| crystal | space group | lab value | method | result |
|---|---|---|---|---|
| Cd₂Zn₂TeSe₃ | C2, No. 5 | - | r2SCAN+rVV10 | m* of holes at 20° from the normal to (001) 0.36 m_0; m_h* (∥ b) 0.67 m_0; m_h* (20° from a) 1.5 m_0 |
| chalcopyrite copper gallium telluride | I4̄2d, No. 122 | CuGaTe2 (I-42d): hole mass 0.65 m_e (powder, doped, 300 K, density-of-states mass from measured Seebeck and Hall data) | r2SCAN+rVV10 | hole eff. mass (ab plane) 0.43 m_0; m*_h,∥c 0.42 m_0 |